rev-vdW-DF2 run on hexagonal Mo1 Se6 W2 (space group P6̄m2, no. 187), -1.5% (0001) biaxial strain (remark: doubtful) finished: directionally averaged hole effective mass (harmonic mean) = 0.646 m₀
EV93 run on hexagonal Ag1 Bi2 Cu1 O4 (space group P6̄m2, no. 187), lattice fixed to that of Y₂CuAgO₄ finished: directionally averaged hole effective mass (harmonic mean) = 1.390 m₀
LDA run on tetragonal O1 Se1 Zn2 (space group P4̄m2, no. 115) finished: directionally averaged hole effective mass (harmonic mean) = 0.641 m₀, isotropic shear modulus μ (Hill approximation) = 27.80 GPa, Hill-averaged Young's modulus = 77.00 GPa, C11 = 175.5 GPa, C12 = 101.8 GPa
WC run on LaScAl2O6 (space group P-3m1) finished: directionally averaged hole effective mass (harmonic mean) = 1.685 m₀
HSE06 run on trigonal Ac2 O3 (space group P3̄m1, no. 164), -1% (0001) biaxial strain (remark: doubtful) finished: directionally averaged hole effective mass (harmonic mean) = 1.141 m₀
LDA run on K2SrTa2O7 (space group I4/mmm) finished: directionally averaged hole effective mass (harmonic mean) = 1.732 m₀
r2SCAN+D4 run on Al7PAs2Sb4 (space group R3m), at 2 GPa finished: directionally averaged hole effective mass (harmonic mean) = 0.299 m₀
r2SCAN run on Ga7P5As2 (space group I-4m2) finished: directionally averaged hole effective mass (harmonic mean) = 0.202 m₀
r2SCAN run on tetragonal Cs1 Na1 P2 Zn2 (space group P4mm, no. 99) finished: directionally averaged hole effective mass (harmonic mean) = 0.493 m₀
GFN1-xTB (tight binding) run on 2H-WSe₂, +2.25% [11̄00]/[112̄0] shear strain finished: directionally averaged hole effective mass (harmonic mean) = 0.770 m₀, strain energy = 2.362 meV/atom, shear stress = 1.782 GPa [experiment: WSe2 (monolayer, P63/mmc): hole mass = 0.45 m_e (monolayer, temperature dependence of Shubnikov-de Haas oscillation amplitude)]
LDA run on Ga6PAs5 (space group C2), +1% uniaxial strain along [100] finished: directionally averaged hole effective mass (harmonic mean) = 0.057 m₀
rVV10 run on triclinic C₆H₁₂N₂PdS₄ (space group P1̄, no. 2), under an applied pressure of 6 GPa finished: directionally averaged hole effective mass (harmonic mean) = 2.025 m₀
r2SCAN run on monoclinic In1 K2 Sb2 Tl1 (space group Cm, no. 8) (remark: doubtful: the gap is so narrow that the bands may be inverted) finished: directionally averaged hole effective mass (harmonic mean) = 0.497 m₀
HSE06+D3 run on triclinic C1 F5 N1 S2 (space group P1̄, no. 2) (remark: doubtful: two programs disagree under rev-vdW-DF2) finished: directionally averaged hole effective mass (harmonic mean) = 6.456 m₀
r2SCAN+D3(BJ) run on triclinic C₁₆H₄Cl₄N₄ (space group P1̄, no. 2), under an applied pressure of 1.5 GPa (remark: doubtful) finished: directionally averaged hole effective mass (harmonic mean) = 1.478 m₀
LDA run on trigonal Bi2 Cl1 I1 S2 (space group P3m1, no. 156) finished: directionally averaged hole effective mass (harmonic mean) = 1.667 m₀